Simulation summary

r²SCAN gives a neutral interstitial hydrogen atom (H_{i}) in Nb2C (P-3m1) ((0001)-oriented, in-plane biaxial strain of -1%, supercell size 27 atoms) an average DOS within approximately ±0.4 eV of the Fermi level of 0.356 states/eV per atom.
GGA-PBE predicts that the (11-20) surface of ZrTiInN (P-6m2) (8.0 Å film) has a surface energy γ of 1.59 J m⁻².
DFT-LDA predicts that a WHfO4(010) slab (Cmmm) (film thickness 3.5 Å) has an average DOS within approximately ±0.2 eV of the Fermi level of 0.518 states/eV per atom.
PBEsol+D3(BJ) predicts that a TlAgSe2(11-20) slab (R3m) (film thickness 4.3 Å) has an ionization potential of 5.54 eV.
r²SCAN gives an AlSc3N4(010) slab (C2/m) (film thickness 7.7 Å) an ionization potential of 3.56 eV.
r2SCAN+D3(BJ) gives a neutral oxygen vacancy (V_{O}) (next to 1 Mg and 3 Zn) in ZnMgO2 (P3m1) (36-atom simulation cell, with respect to the elemental phases) a defect formation enthalpy ΔH_f of 4.71 eV.
PBE+D3(BJ) gives antimony incorporated on the selenium sublattice (Sb_{Se}) in 1T-SnSSe ((0001)-oriented, in-plane biaxial strain of +0.75%, 1 of 9 sites doped) a lattice constant a of 3.782 angstrom, a c of 5.831 angstrom, an average of the 3 shortest interatomic distances from the doping site of 2.952 angstrom and a relative change in volume per atom of -0.235 %.
GGA-PBEsol predicts that a ZrCu2P2(0001) slab (P-3m1) (film thickness 18.3 Å) has an average DOS within approximately ±0.2 eV of the Fermi level of 0.167 states/eV per atom.
GGA-PBEsol predicts that ZnMn (Pm-3m) has a formation enthalpy of 0.10 eV/atom.
HSE06@PBE gives an AlGa4As5(100) slab (Imm2) (film thickness 8.1 Å) an EA of 3.77 eV.
PBE+D3(BJ) gives a sheet of ScSbSeTe2 (R3m) (1 layer) a cleavage energy of 0.50 J m⁻².
GGA-PBE predicts that bcc Ta has a mean atomic volume of 18.3 Å3/atom. When it is measured, the volume is 18.06 Å³/atom (diffraction).
GGA-PBEsol predicts that a PdTiSi2(010) slab (P21/m) (film thickness 3.5 Å) has a work function of 4.61 eV.
GGA-PBE predicts that diamond cubic Si (Fd-3m) has a lattice constant a of 5.469 angstrom. As measured, Si (Fd-3m) has a = 5.4 Å (298 K, rounded to two digits).
GW (G0W0@PBE) predicts that zinc-blende AlP (F-43m) has a computed E_gap of 2.27 eV. When it is measured, the band gap is 2.45 eV (300 K, indirect absorption edge).
HSE06@PBE gives tin incorporated on the cadmium sublattice (Sn_{Cd}) in Zn2CdO3 (P3m1) (1 out of 4) a computed largest spacing between adjacent energy levels near the Fermi level of 1.037 eV and a computed energy of the lowest unoccupied state relative to the highest occupied state of 1.037 eV.